Calculated properties

r²SCAN predicts that TiP-type ZrAs (strained +3.6% in shear between [11-20] and [0001]) has a density of states within about 0.2 eV of the Fermi level of 0.324 states/eV per atom, an energy relative to the unstrained cell of 9.419 meV/atom and a shear stress of 4.084 GPa. PBEsol+SOC gives TaNb2 intermetallic (space group Cmcm, no. 63) a density of states within about 0.2 eV of the Fermi level of 1.510 states/eV per atom. rSCAN predicts that Fe2P-type Pd2Ge has a density of states within about 0.2 eV of the Fermi level of 0.237 states/eV per atom. HSEsol gives Rh5Pt (space group P4/mmm) a density of states within about 0.2 eV of the Fermi level of 0.910 states/eV per atom. mTASK predicts that TiRuNiAl (space group F-43m) (on the lattice of TiRuRhAl) has a density of states within about 0.2 eV of the Fermi level of 0.376 states/eV per atom, a mean Fermi velocity of 3.918 10⁵ m/s, a spin polarisation near the Fermi level of 50.99 % and a largest spin moment on one atom of 0.668 μB. BEEF-vdW predicts that the barium palladium antimonide BaPd2Sb (space group R-3m, no. 166) has a density of states within about 0.2 eV of the Fermi level of 0.541 states/eV per atom and a mean Fermi velocity of 4.955 10⁵ m/s. r²SCAN gives TiRuAl2 intermetallic (space group Fm-3m, no. 225) a density of states within about 0.2 eV of the Fermi level of 0.991 states/eV per atom, a mean Fermi velocity of 2.598 10⁵ m/s, a spin polarisation near the Fermi level of 76.56 % and a largest spin moment on one atom of 0.552 μB. HSE06 predicts that ZrNiCu4 intermetallic (space group F-43m, no. 216) has a density of states within about 0.2 eV of the Fermi level of 0.279 states/eV per atom. PBEsol gives rock-salt GaTe (space group Fm-3m) (+2.25% shear strain between [001] and [110]) a density of states within about 0.2 eV of the Fermi level of 0.393 states/eV per atom, a mean Fermi velocity of 11.56 10⁵ m/s, an energy relative to the unstrained cell of 0.597 meV/atom and a shear stress of 0.400 GPa. HSE12s predicts that Ru2CuAl3 (space group Cmmm) has a density of states within about 0.2 eV of the Fermi level of 0.234 states/eV per atom. SG4 predicts that LaNi3Rh2 intermetallic (space group Cmmm, no. 65) has a density of states within about 0.2 eV of the Fermi level of 1.054 states/eV per atom. HISS+SOC gives LaY2Cd intermetallic (space group Pmm2, no. 25) (at the lattice parameters of LaY2In) a density of states within about 0.2 eV of the Fermi level of 0.930 states/eV per atom and a mean Fermi velocity of 2.478 10⁵ m/s. r2SCAN+rVV10 gives LaNiCuGa intermetallic (space group R3m, no. 160) (under uniaxial strain of +3% in the [1-100] direction) a density of states within about 0.2 eV of the Fermi level of 0.672 states/eV per atom, a mean Fermi velocity of 4.018 10⁵ m/s, an energy relative to the unstrained cell of 5.671 meV/atom and a uniaxial stress, positive in tension of 3.169 GPa. PBEsol predicts that Sc2Pd2HgAu intermetallic (space group Amm2, no. 38) has a density of states within about 0.2 eV of the Fermi level of 0.451 states/eV per atom, a shear modulus (Hill average) of 47.04 GPa, a Young's modulus (Hill average) of 125.9 GPa, a Poisson's ratio (Hill average) of 0.339, a longitudinal speed of sound in a polycrystal of 4.171 km/s and a transverse speed of sound in a polycrystal of 2.061 km/s. PBEsol predicts that the gadolinium bismuth oxide Gd2BiO2 (space group I4/mmm, no. 139) (-1% isotropic strain within the (001) plane) has a density of states within about 0.2 eV of the Fermi level of 0.137 states/eV per atom, a spin polarisation near the Fermi level of -11.32 %, a largest spin moment on one atom of 6.827 μB, an energy relative to the unstrained cell of 2.223 meV/atom and a mean in-plane stress, positive in tension of -1.786 GPa. r2SCAN+D3(BJ)-ATM+SOC predicts that Ti4Ru3Ag (space group Pmmm) has a density of states within about 0.2 eV of the Fermi level of 0.660 states/eV per atom. optB88-vdW predicts that Ti5Zr intermetallic (space group P-62m, no. 189) has a density of states within about 0.2 eV of the Fermi level of 1.200 states/eV per atom. HSE12 predicts that Ca2LaP2 (space group R-3m) has a density of states within about 0.2 eV of the Fermi level of 0.190 states/eV per atom. HSE06 predicts that the lead silver oxide PbAgO2 (space group P4/mmm, no. 123) has a density of states within about 0.2 eV of the Fermi level of 0.151 states/eV per atom, a mean Fermi velocity of 8.951 10⁵ m/s, a shear modulus (Hill average) of 41.40 GPa, a Young's modulus (Hill average) of 110.0 GPa, an elastic constant C11 of 253.3 GPa and an elastic constant C12 of 110.1 GPa. r²SCAN predicts that V3Ru (space group Cmcm) has a density of states within about 0.2 eV of the Fermi level of 0.519 states/eV per atom. PBEsol predicts that TaNi3 intermetallic (space group P6_3/mmc, no. 194) has a density of states within about 0.2 eV of the Fermi level of 0.510 states/eV per atom. r²SCAN gives Cd4SSeTe2 (space group Pmm2) a density of states within about 0.2 eV of the Fermi level of 0.165 states/eV per atom. r²SCAN predicts that NbPt (space group Amm2) has a density of states within about 0.2 eV of the Fermi level of 0.863 states/eV per atom. LDA gives Sr2NiCu intermetallic (space group R3m, no. 160) a density of states within about 0.2 eV of the Fermi level of 0.764 states/eV per atom. optB88-vdW predicts that the hafnium tungsten gallium carbide HfWGaC (space group P-3m1, no. 164) has a density of states within about 0.2 eV of the Fermi level of 0.358 states/eV per atom. AM05 gives YZrFeAl3 (space group R3m) a density of states within about 0.2 eV of the Fermi level of 1.035 states/eV per atom, a spin polarisation near the Fermi level of -9.43 % and a largest spin moment on one atom of 1.869 μB. vdW-DF-C09 gives WTaNbRu3 intermetallic (space group P4mm, no. 99) a density of states within about 0.2 eV of the Fermi level of 0.860 states/eV per atom. HSE06 gives cubic antiperovskite La3AlN a density of states within about 0.2 eV of the Fermi level of 0.382 states/eV per atom. optB88-vdW gives PbFeO3 (space group Pm-3m) a density of states within about 0.2 eV of the Fermi level of 0.293 states/eV per atom, a spin polarisation near the Fermi level of -12.91 % and a largest spin moment on one atom of 2.774 μB. As measured, PbFeO3 (charge-ordered orthorhombic perovskite superstructure, Cmcm) has an ordered moment of 3.8 μB (for Fe, 2 K, neutron powder diffraction). optB86b-vdW gives Hf2AgNi3Al2 intermetallic (space group P-4m2, no. 115) a density of states within about 0.2 eV of the Fermi level of 0.636 states/eV per atom. PBEsol gives the lanthanum zinc silicide LaZnSi (space group P4/nmm, no. 129) (at the lattice parameters of LaZnAl) a density of states within about 0.2 eV of the Fermi level of 0.881 states/eV per atom, a Drude plasma energy (mean over directions) of 3.726 eV, a Drude plasma energy (in the basal plane) of 4.277 eV, a Drude plasma energy (along c) of 2.253 eV, a resistivity times mean free path, ρλ (mean over directions) of 14.73 10⁻¹⁶ Ω m² and a resistivity times mean free path, ρλ (in the basal plane) of 12.01 10⁻¹⁶ Ω m². PBEsol+SOC predicts that Na2ZnSnSTe3 (space group Cm, no. 8) has a density of states within about 0.2 eV of the Fermi level of 0.083 states/eV per atom.